First-principles data

CaNi5Sb3 [Cmcm]
functional: r²SCAN
ρ: 7.45 g/cm3
signed distance to the hull of all other phases (positive above): 29 meV per atom
E_coh per atom: 4.00 eV/atom
DOS at the Fermi level: 0.51 per eV per atom

Na16Pt7ZrH16F64 [C2/m]
functional: r²SCAN
ρ: 4.25 g/cm3
signed distance to the hull of all other phases (positive above): 3 meV per atom
E_coh per atom: 3.73 eV/atom

CaY2Te4 [P2/m]
functional: HSE
calculated lowest direct bandgap: 1.23 eV
calculated band gap including spin-orbit coupling: 0.92 eV

ZrNiSi [Pnma]
functional: r²SCAN
surface energy of the most stable facet and termination: 2.08 J/m^2
WF of the most easily formed facet in its most stable termination: 3.41 eV

HoMnO3 [Pnma]
functional: r2SCAN+rVV10
remark: 4f levels left out
calculated bandgap energy: 0.85 eV
observed: HoMnO3 (P63cm): optical gap 1.35 eV (powder, absorption edge)

Co32CuB31 [Pm], ISPIN = 1
functional: r²SCAN
formation energy: -0.23 eV/atom

HgZn3Se4 [Pmn2_1]
functional: HSE
calculated bandgap energy: 1.65 eV

ScSnO [P4/nmm], (001) surface
functional: GGA-PBEsol
surface energy per unit area: 1.02 J/m^2

TiNbN2 [P4/mmm], (110) face
functional: RPA, on RPBE's structures
CO adsorption energy (RPA): -0.70 eV

Bi8In4CrNb3O28 [P1]
functional: r²SCAN
modulus of rigidity: 40 GPa
E: 105 GPa

Y8MnTi4Sn3O28 [P2/m]
functional: r2SCANh
cell volume per atom: 11.9 Å^3/atom

Pr2InTe [R-3m], (10-11) surface
functional: r2SCAN+rVV10
WF: 2.98 eV

Au3SnP7 [P2_1/m]
functional: HSE
calculated bandgap energy: 0.47 eV

Ba2Zn(PO4)2 [P-3m1]
functional: G0W0 from r2SCAN
calculated E_g^QP (G₀W₀): 7.53 eV

Li2AuGe [F-43m], (111) face
functional: the study of adsorption in BEEF-vdW (on RPBE's structures)
BEEF-vdW ensemble spread in ΔE_ads(CO): 0.23 eV

Nb4O5 [P4_2/nmc]
functional: r²SCAN
bulk modulus B_0: 247 GPa

CaMn2O4 [Pbcm]
functional: r2SCAN+U
max. atomic moment: 3.30 μ_B
saturation magnetization: 0.00 T
magnetic energy difference ΔE = E_other − E_FM (lowest-energy other order): -33 meV per magnetic atom
observed: ordered moment 3.6 μB (orthorhombic, for Mn, 4.2 K)

Zr5N2 [C2/c]
functional: GGA-PBEsol
ρ: 6.83 g/cm3
signed distance to the hull of all other phases (positive above): 19 meV per atom
DOS at the Fermi level: 0.66 per eV per atom

RuNbO4 [I4_1md]
functional: r²SCAN
max. atomic moment: 0.59 μ_B
saturation magnetization: 0.17 T
magnitude of the spin polarization at the Fermi level: 100 %
magnetic energy difference ΔE = E_other − E_FM (lowest-energy other order): 4 meV per magnetic atom

Nb5Ru [Cmmm]
functional: r²SCAN
ρ: 9.13 g/cm3
signed distance to the hull of all other phases (positive above): 4 meV per atom
E_coh per atom: 6.58 eV/atom
DOS at the Fermi level: 0.73 per eV per atom

Li2Si2O5 [Ccc2]
functional: HSE
calculated lowest direct bandgap: 7.24 eV

Ca3MgTe4 [Cmmm], (010) face
functional: r2SCAN+rVV10
surface energy per unit area: 0.44 J/m^2

Nb3N [Pnma]
functional: DFT-LDA
magnetic moment: 0.00 μB/atom

Cu2Ga2SeS3 [C2]
functional: r²SCAN
formation energy: -0.67 eV/atom